- HfZrAg$_{10}$ (I4/mmm): HSE06 hybrid DFT density of states within about 0.4 eV of the Fermi level 0.459 states/eV per atom, energy of mixing from ZrAg5 and HfAg5 in the P4/mmm structure -0.733 meV/atom
- VMo$_{3}$ (P4/mmm): HSE06 hybrid DFT (remark: without LO-TO splitting) highest zone-center phonon frequency 300 cm⁻¹
- NaCaLuH$_{6}$ (P$\bar{6}$), at 10 GPa: Hartree-Fock calculated smallest direct gap 12.12 eV
- SrZnSi$_{3}$ (I4mm): OFR2 volume 19.1 Å³ per atom
- W$_{2}$Nb$_{3}$C$_{5}$ (P$\bar{6}$m2): DFT (PBEsol) (remark: without LO-TO splitting) highest zone-center phonon frequency 714 cm⁻¹
- ZrSSe (P3m1), +3% biaxial strain in the (0001) plane, other dimensions held: PET-MAD-S 1.6+D3(BJ) (machine-learned potential) energy relative to the unstrained cell 20.36 meV/atom, mean in-plane stress, positive in tension 4.276 GPa
- nitrogen dioxide (NO$_{2}$) (Im$\bar{3}$), at 2 GPa: GLLB-SC calculated band gap 4.57 eV
- PbGe$_{4}$ (R3m): optB88-vdW density of states within about 0.2 eV of the Fermi level 0.117 states/eV per atom
- mercury telluride (HgTe) (P4$_{2}$/mnm): MACE-MPA-0 (machine-learned potential) volume 39.3 Å³ per atom [measured: HgTe (F-43m): volume = 34.01 Å³/atom (diffraction)]
- CdCu$_{2}$GeTeSe$_{3}$ (Cm), in the unit cell of MgCu$_{2}$GeTeSe$_{3}$: PBEsol0 calculated smallest direct gap 1.352 eV
- YTaAs (I4/mmm): optB88-vdW lowest optical phonon at the zone centre (negative if imaginary) 110.6 cm⁻¹
- InSbSTe$_{2}$ (C2/m): PET-MAD-S 1.6+D3(BJ) (machine-learned potential) formation energy -0.41 eV per atom
- SrCdSSe (R3m): r²SCAN+D3(BJ)-ATM volume 24.8 Å³ per atom
- TaNi (P4/nmm): AM05 volume 14.0 Å³ per atom
- SrCdOSe (P6$_{3}$mc), in the unit cell of BaCdOSe: r2SCAN meta-GGA mean distance to the nearest neighbour 2.393 Å, mean distance from the Sr site to its 3 nearest neighbours 2.560 Å
- KPbTlBr6 (P312): r²SCAN+rVV10 (remark: doubtful) hole mass (harmonic mean over directions) 2.600 m_e